Simulation summary

Calculations on NiO2 [P63mc] (+0.75% biaxial strain in the (0001) plane) with vdW-DF-cx (remark: doubtful: it relaxed to a cell whose proportions differ from the given one's by over 8%; without LO-TO splitting) yield a highest zone-center phonon frequency of 651 cm⁻¹. With hybrid DFT (HSE06), we obtain for lonsdaleite silicon (strained +3% in shear between [1-100] and [0001]) a calculated band gap of 0.9 eV. Experiment gives unstrained Si (4-layer polytype, P63/mmc) a band gap of 1.2 eV (optical transmission). With DFT (LDA), we obtain for Ag3In2Ni [Pm] a volume of 17 Å³ per atom. With PBEsol+SOC, we obtain for Ni5RuSn2 [I4/mmm] a net magnetic moment of 0.2 μB per atom.